DFT results

According to MS1, trigonal HfO₆SnTi (P312) has an effective mass of electrons of 0.87 m₀.
At the PET-OMat-S (machine-learned potential) level, tetragonal AlSnZr₄ (I422) (remark: without LO-TO splitting) shows a highest Γ-point phonon frequency of 323 cm-1.
According to PBEsol, InGa2P2As (I-4m2) (remark: without LO-TO splitting) has a highest Γ-point phonon frequency of 348 cm-1.
According to PBEsol, monoclinic F₆SrZn₂ (C2/m) has a K0 of 62 GPa.
At the evGW@r2SCAN level, rhombohedral Al₅N₂P₃ (R3m) shows a theoretical Eg of 1.27 eV.
According to PET-OMAD-S (machine-learned potential), cubic AuHfIn (F4̄3m) has a lowest Γ-point phonon frequency excluding acoustic modes (imaginary reported as negative) of 139.6 cm-1, an isotropic average of the lattice thermal conductivity tensor at 300 K of 11.11 W/(m K) and an average lattice thermal conductivity of the isotopically pure crystal at 300 K of 11.14 W/(m K).
According to MACE-MPA-0 (machine-learned potential), tetragonal Hf₃Mo₂Pt₂Ti (I4mm) has a K0 of 163 GPa.
At the TASK level, MgZn4SeTe4 (Imm2) (+2.4% uniaxial strain along [001]) shows a theoretical Eg of 2.62 eV.
According to r2SCAN+rVV10, monoclinic Au₂CdF₈ (C2/m) (at the lattice parameters of MgAu₂F₈) (remark: without LO-TO splitting) has a highest Γ-point phonon frequency of 637 cm-1.
At the HSE06 level, tetragonal ordered Mg₀.₄Zn₀.₆O (I4/mmm) shows a theoretical Eg of 3.43 eV. Experimentally, Mg0.4Zn0.6O (alloy, wurtzite, P63mc) has an optical gap of 4.35 eV (film, 298 K, direct-gap plot, excitonic edge, barrier layer, optical transmittance).
According to MS1, trigonal Al₂BaO₉Sr₂Zr (P3̄m1) (under biaxial strain of +0.5% in the (0001) plane) has an electronic density of states near the Fermi level (within about 0.4 eV) of 0.599 states/eV per atom.
According to M06, rhombohedral ordered Ga₀.₄Al₀.₆N (R3m) has a theoretical minimum direct energy gap of 5.003 eV. In experiments on Ga0.4Al0.6N (alloy, wurtzite, P63mc), the band gap is 4.72 eV (film, 295 K, optical transmission).
According to r2SCAN+SOC, Y2Sc2Si2N (I4/mmm) has an electronic density of states near the Fermi level (within about 0.2 eV) of 0.787 states/eV per atom.
At the TPSS level, tetragonal In₅Ni (P4/mmm) shows a theoretical Eg of 0.00 eV.
At the LDA level, Cu3In2Ge (P6/mmm) shows an electronic density of states near the Fermi level (within about 0.2 eV) of 0.366 states/eV per atom.
According to r2SCAN, MgLaCu2Ge2 (P-3m1) has an electron-phonon resistivity at 300 K of 22.8 micro-ohm cm.
According to PET-MAD-S 1.6+D3(BJ) (machine-learned potential), trigonal AlF₄Ga₃Se₄ (P3m1) has a formation energy from the elements of -1.68 eV per atom.
According to rSCAN, tetragonal CuRhScSi₂ (I4̄m2) has a formation energy from the elements of -0.76 eV per atom.
According to PBEsol, cubic BaSi₂ (P4₃32) (+0.5% axial strain in the [001] direction) has a lowest Γ-point phonon frequency excluding acoustic modes (imaginary reported as negative) of 54.67 cm-1.
At the HISS level, NbPd2Pt (P4/mmm) shows an electronic density of states near the Fermi level (within about 0.2 eV) of 0.775 states/eV per atom and a ⟨vF⟩ of 3.473 10⁵ m/s.
According to r2SCAN+SOC, MnP-type GeNi (under biaxial strain of +1.6% in the (010) plane) has an atomic volume of 13.4 Å³/atom. When unstrained GeNi (Pnma) is measured, the volume is 13.40 Å³/atom (diffraction).
At the PBEsol+DMFT level, L12 AlTi₃ shows a maximum long-time d-shell magnetic moment in the paramagnetic phase of 0.225 μB, a largest instantaneous d-shell magnetic moment of 1.678 μB and a quasiparticle mass enhancement of 1.265.
At the PBEsol level, tetragonal PdRh₂Zn₃ (P4/mmm) shows a K0 of 189 GPa.
According to SevenNet-0 (machine-learned potential), fcc Au (under biaxial strain of -1.5% in the (111) plane) has an energy relative to the unstrained structure of 1.294 meV per atom and an avg. in-plane stress (+ = tension) of -0.814 GPa.
At the LAK level, rhombohedral Be₃CdS₂Se₂ (R3m) shows an effective mass of electrons of 0.42 m₀.
At the PBEsol level, rhombohedral C₇Hf₃Si₄ (R3m) (at the lattice parameters of Ti₃Si₄C₇) (remark: without LO-TO splitting) shows a highest Γ-point phonon frequency of 955 cm-1.
At the PBEsol level, rhombohedral Al₂GaN₄Sc (R3m) shows a single-crystal elastic constant C13 of 90.80 GPa, a single-crystal elastic constant C33 of 375.7 GPa, a single-crystal elastic constant C44 of 21.93 GPa and an isotropic Poisson ratio (VRH) of 0.356.
According to HSE06, rhombohedral BaLaO₆RuSr (R3) (remark: not the ground state) has a net spin moment of 0.30 μB per atom.
According to PBEsol, ZrSi2C3 (Imm2) (-1.5% uniaxial strain along [010]) has an energy relative to the unstrained structure of 1.595 meV per atom and a uniaxial stress (tension positive) of -2.861 GPa.
At the SevenNet-l3i5 (machine-learned potential) level, orthorhombic Ce₂Co₂GeSi₅ (Amm2) shows a polycrystalline transverse sound velocity of 2.699 km/s and a Debye temperature (elastic) of 355.3 K.
According to PBEsol, orthorhombic Nb₃Ta₂W (Amm2) has a lowest Γ-point phonon frequency excluding acoustic modes (imaginary reported as negative) of 105.7 cm-1, a λe-ph of 0.785 and a 300 K electron mean free path of 4.179 nm.
At the MACE-MPA-0 (machine-learned potential) level, tetragonal HfRu₂Sb₂Zr (P4̄m2) shows an atomic volume of 21.1 Å³/atom.